Simulation summary

NiZrF6 (R-3); EV93 (remark: doubtful); average electron effective mass 1.83 mₑ
orthorhombic HgMg3Te4 (Amm2), +2% [001] uniaxial strain; r2SCAN+D4; computed smallest direct gap 1.290 eV
Mg5S3SeTe (Imm2); DFT-PBEsol; formation energy from the elements -1.23 eV atom⁻¹
hexagonal LiO (P63/mmc), +2% biaxial strain in the (11-20) plane, other dimensions held; PET-OMat-S+D3(BJ) (machine-learned potential); strain-induced change in total energy 3.899 meV/atom; average of the two in-plane principal stresses (tension taken as positive) 3.766 GPa
TlInRuH6 (P312); DFT-r2SCAN; volume per atom 12.7 Å³ per atom
rhombohedral Al2C3N6 (R-3c); M05-2X; computed smallest direct gap 7.078 eV
trigonal Ga3P2As (P3m1); rMGGAC; computed electronic band gap 2.04 eV
tetragonal LaSiAl3 (I4mm); DFT-PBEsol; volume per atom 19.8 Å³ per atom
orthorhombic SiH3Cl (Pmn2_1); PET-MAD-S 1.6+D3(BJ) (machine-learned potential) (remark: without LO-TO splitting); highest optical phonon frequency at Γ 2313 cm⁻¹
tetragonal Na2CdTiO4 (I-4); DFT-r2SCAN; average high-frequency dielectric constant 3.157; n_∞ (orientational average) 1.777; refractive index difference n_e − n_o 0.066
monoclinic La3Tl3S3TeSe2 (Cm); DFT-HSE06; volume per atom 32.1 Å³ per atom
hexagonal InLuZn (P-62m); SevenNet-l3i5 (machine-learned potential); G_VRH 17.96 GPa; Young's modulus E in the Hill approximation 49.37 GPa; elastic tensor component C11 90.21 GPa; elastic tensor component C12 48.17 GPa; elastic tensor component C13 59.01 GPa; elastic tensor component C33 77.50 GPa
orthorhombic TaCo3 (Pmmn); DFT-r2SCAN; volume per atom 12.2 Å³ per atom [measured: TaCo3 (Pm-3m): volume 12.36 Å³/atom (diffraction)]
GeAsSe (Pnna), +1.5% uniaxial strain along [010]; r2SCAN+D3(BJ); lattice parameter along the a axis 5.042 Å; b lattice parameter 10.34 Å; cell length c 11.90 Å; ρ 4.853 g/cc; average nearest-neighbour interatomic distance 2.395 Å; d_min(As–first shell) 2.461 Å [measured: GeAsSe (Pnna): a = 5.062, b = 10.117, c = 11.687 Å (diffraction, on the paper's own axes); unstrained GeAsSe (Pnna): density 5.03 g/cm³ (X-ray density, X-ray diffraction)]
monoclinic Ti2HgBr4 (C2/m); DFT-r2SCAN (remark: doubtful: the gap is so narrow that the bands may be inverted); average electron effective mass 1.60 mₑ
ScCuSi (P63/mmc); DFT (LDA) (remark: without LO-TO splitting); highest optical phonon frequency at Γ 373 cm⁻¹
CuAu-ordered CuInS2 (P-4m2), biaxially strained by +1% in the (100) plane; DFT-PBEsol; strain-induced change in total energy 1.644 meV/atom; average of the two in-plane principal stresses (tension taken as positive) 1.272 GPa
Li3H3I2ClBr3 (Cm); DFT (LDA); formation energy referenced to the Cm phases of LiHClBr and LiHIBr 4.942 meV/atom
trigonal LiInS2 (P-3m1); DFT-PBEsol; n_∞ (orientational average) 2.641; refractive index difference n_e − n_o -0.192 [measured: LiInS2 (Pna21): refractive index 2.4208 (single crystal, at 425 nm, greatest principal value, as-grown)]
rhombohedral MgCdO2 (R3m), biaxially strained by +2.4% in the (0001) plane; DFT-HSE06; computed electronic band gap 2.18 eV
monoclinic Ba2Sn3O8 (C2/m), biaxially strained by -0.75% in the (001) plane; rigid-ion Morse (force field); lowest q = 0 optical phonon frequency ν_opt (minus sign if imaginary) 81.34 cm⁻¹
In2Al5As4P3 (R3m), -0.5% biaxial strain in the (0001) plane; DFT-r2SCAN; lowest q = 0 optical phonon frequency ν_opt (minus sign if imaginary) 35.27 cm⁻¹; average high-frequency dielectric constant 8.470; n_∞ (orientational average) 2.910
trigonal ZnS (P3m1), biaxially strained by +2.4% in the (0001) plane, cell otherwise fixed; Stillinger-Weber (force field); strain-induced change in total energy 10.92 meV/atom; average of the two in-plane principal stresses (tension taken as positive) 3.595 GPa
tetragonal AgCd2TlSe4 (I-42m); DFT-r2SCAN; ρ 6.093 g/cc; average nearest-neighbour interatomic distance 2.655 Å; lattice parameter along the a axis 6.170 Å; cell length c 12.21 Å; ⟨d_NN⟩ (Tl site, 4-fold coordination) 2.685 Å